Simulation summary

r²SCAN gives wurtzite indium monoantimonide (P6$_{3}$mc, No. 186) an elastic constant C44 of 18.05 GPa, a Poisson's ratio (Hill average) of 0.283, a Vickers hardness (empirical estimate) of 3.334 GPa, a longitudinal speed of sound in a polycrystal of 3.615 km/s, a transverse speed of sound in a polycrystal of 1.990 km/s and an elastic Debye temperature of 201.4 K. Measurements on InSb (F-43m) find a Poisson's ratio of 0.298 (isotropic average of measured elastic constants), a longitudinal speed of sound of 3.59 km/s (293 K), a transverse speed of sound of 1.91 km/s (293 K) and a Debye temperature of 208 K (from elastic constants). Measurements on InSb (zinc blende, F-43m) find a microindentation hardness of 225 kgf/mm² (20 g load, PMT-3 microhardness tester).
GGA-PBEsol gives Pb3S2Se (P-3m1) (-2% biaxial strain in the (0001) plane) a volume of 26.1 Å³ per atom.
GGA-PBE predicts that orthorhombic B7 Fe1 Y3 (Cmcm, No. 63) has a density of states within about 0.4 eV of the Fermi level of 0.274 states/eV per atom.
GGA-PBEsol predicts that hexagonal nickel monoselenide (P6$_{3}$/mmc, No. 194) (ε$_{biax}$ = -1% in the (0001) plane) has a volume of 14.6 Å³ per atom. In experiments on unstrained NiSe (P63/mmc), the volume is 15.55 Å³/atom (diffraction).
PBE+D3 predicts that 2H-gallium(III) antimonide (+2.4% uniaxial strain parallel to [11-20]) (remark: without LO-TO splitting) has a highest zone-center phonon of 229 cm⁻¹. In experiments on GaSb (F-43m), the highest zone-centre phonon is 226 cm⁻¹ (by Raman scattering, on a bulk sample).
GGA-PBEsol predicts that zinc-blende SnSi (remark: without LO-TO splitting) has a highest zone-center phonon of 344 cm⁻¹.
GGA-PBEsol gives rhombohedral Mn1 O3 Zr1 (R-3, No. 148) (constrained to the MnTiO$_{3}$ lattice) a mean distance to the nearest neighbour of 1.975 Å and a mean distance from the Zr site to its 6 nearest neighbours of 2.054 Å.
GGA-PBEsol predicts that monoclinic Hf1 N2 Zr1 (C2/m, No. 12) has a formation energy of -1.61 eV per atom.
GGA-PBEsol gives monoclinic Cr1 Cu1 O1 S1 (Pm, No. 6) (strained +2.4% in shear between [010] and [100]) a mean distance to the nearest neighbour of 2.032 Å.
WC gives KF (Fm-3m) (remark: doubtful) a hole mass (harmonic mean over directions) of 2.729 m_e.
PET-OMat-S (machine-learned potential) gives TaNi6Ge3Si3 (P-6m2) an elastic constant C44 of 82.17 GPa, a Poisson's ratio (Hill average) of 0.303, a longitudinal speed of sound in a polycrystal of 5.606 km/s, a transverse speed of sound in a polycrystal of 2.980 km/s and an elastic Debye temperature of 424.6 K.
GGA-PBEsol predicts that monoclinic C1 N4 Si2 (P2$_{1}$/m, No. 11) has a density of 3.269 g/cm³, a mean distance to the nearest neighbour of 1.578 Å, a lattice constant a of 7.197 Å, a lattice constant b of 2.757 Å, a lattice constant c of 7.292 Å and a β of the conventional cell of 119.3 °.
GGA-PBE predicts that ZnTe (zinc telluride) has a lattice constant a of 6.180 Å, a density of 5.431 g/cm³, a mean distance to the nearest neighbour of 2.676 Å, a shortest distance from Te to its first shell of neighbours of 2.676 Å and a longest distance from Te to its first shell of neighbours of 2.676 Å. Measurements on it find a = 6.103 Å (cubic) and a density of 5.636 g/cm³ (cubic, single crystal, 298 K).
GGA-PBEsol predicts that orthorhombic Au4 In7 Sb1 (Amm2, No. 38) has a density of states within about 0.4 eV of the Fermi level of 0.323 states/eV per atom.
MACE-MPA-0 (machine-learned potential) predicts that trigonal Re1 S3 Se1 W1 (P3m1, No. 156) (remark: doubtful: it includes the strain energy of another functional's geometry) has a formation energy of -0.47 eV per atom.
GGA-PBE predicts that In2Ga3AlP6 (Cm) has a hole mass (harmonic mean over directions) of 0.249 m_e.
LDA gives antifluorite diberyllium carbide (ε$_{biax}$ = +2.4% in the (110) plane) a volume of 6.7 Å³ per atom. Measurements on unstrained Be2C (Fm-3m) find a volume of 6.77 Å³/atom (diffraction).
WC predicts that orthorhombic Hf1 O8 V1 Zr2 (Amm2, No. 38) has a magnetic moment of 0.08 μB per atom.
LDA gives cubic Al1 Cu1 Pt1 (F-43m, No. 216) a formation energy of -0.27 eV per atom.
optB86b-vdW predicts that orthorhombic Hf1 Si4 Ti1 (F222, No. 22) has a volume of 15.2 Å³ per atom.
PBE+D3(BJ) gives tetragonal O2 Sn1 Zn1 (P4mm, No. 99) (remark: doubtful) an electron effective mass of 0.32 electron masses.
LDA gives TiTaO4 (Pmn21) a computed band gap of 0.00 eV.
GFN1-xTB (tight binding) gives rutile titanium(IV) oxide (P4$_{2}$/mnm, No. 136) (+1.5% uniaxial strain parallel to [110]) a computed band gap of 1.50 eV. Experiment gives unstrained TiO2 (rutile, P42/mnm) a band gap of 3.0 eV (bulk).
MACE-MPA-0 (machine-learned potential) gives trigonal Au1 O2 Sb1 (P3m1, No. 156) a volume of 17.3 Å³ per atom.
BLYP gives tetragonal strontium zirconium oxide (-1.6% uniaxial strain parallel to [001]) a volume of 14.5 Å³ per atom. Experimentally, unstrained SrZrO3 (Pnma) has a volume of 13.79 Å³/atom (diffraction).
PET-MAD-S 1.6+D3(BJ) (machine-learned potential) gives Rb2PdC2 (P-3m1) (-1.5% biaxial strain in the (0001) plane) a volume of 24.9 Å³ per atom. As measured, unstrained Rb2PdC2 (P-3m1) has a volume of 26.30 Å³/atom (diffraction).
GGA-PBE gives monoclinic Li5 O5 Ta1 (C2/m, No. 12) (-0.8% uniaxial strain parallel to [100]) (remark: doubtful) a hole mass (harmonic mean over directions) of 1.836 m_e.
SevenNet-l3i5 (machine-learned potential) predicts that tetragonal Ca2 Cu1 Fe1 O4 (P4/mmm, No. 123) (ε$_{biax}$ = +1.2% in the (001) plane) has a volume of 12.7 Å³ per atom.
GGA-PBE predicts that cubic F6 In1 Li1 Tl2 (Fm-3m, No. 225) (+2% uniaxial strain parallel to [001]) has a density of 6.768 g/cm³, a mean distance to the nearest neighbour of 2.298 Å, a shortest distance from In to its first shell of neighbours of 2.119 Å, a longest distance from In to its first shell of neighbours of 2.120 Å and a mean transverse strain of -0.838 %.
SevenNet-0 (machine-learned potential) gives orthorhombic Co1 Cu1 Ge2 (Pmn2$_{1}$, No. 31) (ε$_{biax}$ = +1% in the (100) plane) an energy relative to the unstrained cell of 0.413 meV/atom and a mean in-plane stress, positive in tension of 0.486 GPa.
GGA-PBEsol gives monoclinic Nb1 O10 Ta3 (Cm, No. 8) (ε$_{biax}$ = +1.5% in the (100) plane) a lattice constant a of 7.640 Å, a lattice constant b of 7.840 Å, a lattice constant c of 6.892 Å, a density of 6.729 g/cm³, a mean distance to the nearest neighbour of 1.937 Å and a shortest distance from Nb to its first shell of neighbours of 1.883 Å.
GGA-PBE gives orthorhombic C4 Hf2 Nb1 Ta1 (Imma, No. 74) (Imma configuration, 62% heteroatomic pairs) (remark: doubtful: it includes the strain energy of another functional's geometry) an energy relative to the P2/m order of 12.14 meV/atom.